Task: estimate the r2SCAN meta-GGA result for Ge2BiSbTe5 (Cm).
Answer: lattice constant a 13.68 Å, lattice constant b 6.129 Å, lattice constant c 9.642 Å, density 6.274 g/cm³, mean distance to the nearest neighbour 2.818 Å and β of the conventional cell 133.1 °

Task: estimate the DFT (PBEsol) result for AgBiSCl2 (Cmcm).
Answer: lattice constant a 3.979 Å, lattice constant b 13.57 Å, lattice constant c 8.600 Å, density 6.006 g/cm³, mean distance to the nearest neighbour 2.624 Å and shortest distance between two atoms 2.412 Å
In experiments on it, a = 3.971, b = 13.712, c = 8.824 Å (orthorhombic Cmcm, X-ray diffraction, on the paper's own axes).